[PBEsol] monoclinic hafnium oxide, +1.5% biaxial strain in the (001) plane: theoretical Eg^dir = 3.937 eV; vs experiment: unstrained HfO2 (monoclinic, P21/c): smallest direct gap 5.61 eV (powder, 300 K, diffuse reflectance)
[rev-vdW-DF2] InAl5P6 (indium aluminum phosphide) (P3m1): theoretical Eg^dir = 1.642 eV
[HSE06] ordered AlP0.75As0.25 (R3m): theoretical Eg^dir = 3.042 eV
[HSE03] MgCd2Se3 (magnesium cadmium selenide) (P21), +0.5% uniaxial strain along [010]: theoretical Eg^dir = 1.988 eV
[PBE0] zinc pyroarsenate (C2/m): theoretical Eg^dir = 4.930 eV
[RPBE] Zr2SiGeO8 (I-4): theoretical Eg^dir = 4.372 eV
[HSE06@PBE] barium stannate (Imma), +1.6% uniaxial strain along [001], other dimensions held: theoretical Eg^dir = 2.275 eV; vs experiment: unstrained BaSnO3 (cubic perovskite, Pm-3m): smallest direct gap 3.5 eV (approximate)
[PBEsol+D3(BJ)] lithium hydride (Fm-3m): theoretical Eg^dir = 2.660 eV
[PBEsol] cryolite-type sodium hexafluoroindate: theoretical Eg^dir = 5.247 eV
[TPSS] ordered Sn0.5Si0.5O2 (P2): theoretical Eg^dir = 2.930 eV
[GLLB-SC] cubic double perovskite BYNO, -1.5% uniaxial strain along [111]: theoretical Eg^dir = 5.682 eV; vs experiment: unstrained Ba2YNbO6 (Fm-3m): band gap 3.8 eV (powder, diffuse reflectance)
[PBEsol] t-zirconia, +1% uniaxial strain along [110]: theoretical Eg^dir = 4.014 eV; vs experiment: ZrO2 (tetragonal, P42/nmc): smallest direct gap 5.87 eV (film, nanostructure, 5 nm layers in Al2O3 nanolaminate, Al2O3 absorption subtracted, optical transmission and reflection)
[PBE+U] Cu4NCl (P-43m): theoretical Eg^dir = 1.249 eV
[HSE06@PBE] 2H-tungsten diselenide (P63/mmc): theoretical Eg^dir = 1.955 eV; vs experiment: smallest direct gap 1.73 eV (2H)
[PBE+D3(BJ)] ordered CdS0.6Se0.4 (R3m): theoretical Eg^dir = 0.715 eV
[HSE06@PBE] Sn2BiNbO6 (tin bismuth niobium oxide) (Pmm2): theoretical Eg^dir = 2.656 eV
[PBEsol0] Na4GeO3 (Cc), on the lattice of Na4SnO3: theoretical Eg^dir = 3.486 eV
[GLLB-SC] GaAlBN3 (P3m1), at 4.5 GPa: theoretical Eg^dir = 5.076 eV
[HSE06@PBE] AlBN2 (P3m1): theoretical Eg^dir = 6.150 eV
[PBEsol] Rb5NaSe3 (rubidium sodium selenide) (P-62m): theoretical Eg^dir = 1.039 eV
[HSE06@PBE] Ga6AlP2As5 (Cm), +0.5% uniaxial strain along [100] (remark: doubtful: the k-mesh, or the interpolation on it, may be too coarse): theoretical Eg^dir = 1.456 eV
[WC] TiSiC2 (P63mc): theoretical Eg^dir = 0.989 eV
[HSEsol] HfSnO4 (hafnium tin oxide) (P21/m): theoretical Eg^dir = 4.192 eV
[PW91] GeSc2Se2Te2, sheet: theoretical Eg^dir = 0.773 eV